NiO in R-3m; GGA-PBEsol; mean atomic volume: 8.7 A^3/atom; vs experiment: NiO (Fm-3m): volume = 9.08 Å³/atom (diffraction)
Rb2CuInF6 in Fm-3m; LDA (VWN); electronic DOS in a window of about ±0.2 eV centered on the Fermi energy: 0.450 states/eV per atom